Calculated properties

HfMoGe (Pnma), +4.5% biaxial strain in the (100) plane | r2SCAN | V/N: 18 Å3/atom
Be2 Cd1 Se2 Te4 Zn3 (#5) | r2SCAN | V/N: 26 Å3/atom
Cu1 Pd1 V3 (#42) | HISS | V/N: 13 Å3/atom
I5 In4 Li1 (#166) | HISS+SOC | V/N: 39 Å3/atom
Hf1 Mn1 N2 (#156) | HSE06 (remark: doubtful: a missing or small moment may come from starting with too little spin, or none) | V/N: 11 Å3/atom
PbB2ZrS6 (R-3) | LDA | V/N: 21 Å3/atom
Al1 Ru1 Zr1 (#63) | HISS | V/N: 17 Å3/atom
Ag1 Sn1 Zn1 (#216) | HSE06 | V/N: 22 Å3/atom
Ca2 Ge1 Hg1 (#139) | PBEsol | V/N: 25 Å3/atom
rutile germanium dioxide (#136), +2.4% uniaxial strain along [110] | PBEsol | V/N: 10 Å3/atom [observed: unstrained GeO2 (P42/mnm): volume 9.22 Å³/atom (diffraction)]
Cu4 Ir1 Pd3 (#123) | PBEsol | V/N: 13 Å3/atom
stannite Cu$_{2}$HgGeTe$_{4}$ | r2SCAN | V/N: 29 Å3/atom
Al1 As1 Ga1 N1 (#9) | r2SCAN | V/N: 16 Å3/atom
Cd5 Hg2 S6 Se1 (#44), +1% uniaxial strain along [100] | r2SCAN | V/N: 26 Å3/atom
As1 Ba1 Bi1 (#11) | SevenNet-0 (machine-learned potential) (remark: doubtful) | V/N: 34 Å3/atom
Sr2CuO3 (Immm), -2% uniaxial strain along [001] | PET-MAD-S 1.6 (machine-learned potential) | V/N: 14 Å3/atom [observed: unstrained Sr2CuO3 (Immm): volume 14.54 Å³/atom (diffraction)]
Hf1 Ni4 Si4 Ta1 (#65), at 10 GPa | HSE06 | V/N: 12 Å3/atom
Ga3 In1 S1 Te3 (#156), at 1 GPa | HSE06+D3 | V/N: 29 Å3/atom
dizirconium silicide (#140), +1.6% biaxial strain in the (001) plane | mBEEF | V/N: 20 Å3/atom [observed: unstrained Zr2Si (I4/mcm): volume 19.29 Å³/atom (diffraction)]
Mo1 O6 Rb1 Te1 (#149) | PBEsol | V/N: 17 Å3/atom
Co1 Fe2 Ge1 (#123), +1% biaxial strain in the (100) plane | r2SCAN+rVV10 | V/N: 12 Å3/atom
Au1 Co1 Cu1 (#156), +1% biaxial strain in the (11-20) plane | r2SCAN+rVV10 | V/N: 14 Å3/atom
Mg1 Te4 Zn3 (#215) | PET-OMat-S (machine-learned potential) | V/N: 31 Å3/atom
Al2 Bi3 Ga1 H3 Rb3 (#146), +1% uniaxial strain along [1-100] | SevenNet-0+D3(BJ) (machine-learned potential) | V/N: 29 Å3/atom
ZrScRh10 (C2/m), -2.25% uniaxial strain along [100] | optPBE-vdW | V/N: 15 Å3/atom
Ag3 Al2 Cu1 (#156) | PET-OMat-S (machine-learned potential) | V/N: 16 Å3/atom
Ag1 F4 P1 (#123) | PBEsol | V/N: 12 Å3/atom
Ge1 Pd1 Ta1 (#186) | MS2 | V/N: 16 Å3/atom
La1 N4 Zr3 (#221) | LDA | V/N: 13 Å3/atom
Li2 Pt1 Sb1 (#216) | PBEsol | V/N: 15 Å3/atom
Ag4 Cu4 Ge1 (#139) | HSE06 | V/N: 15 Å3/atom
Nb3 V1 (#225) | TPSS | V/N: 17 Å3/atom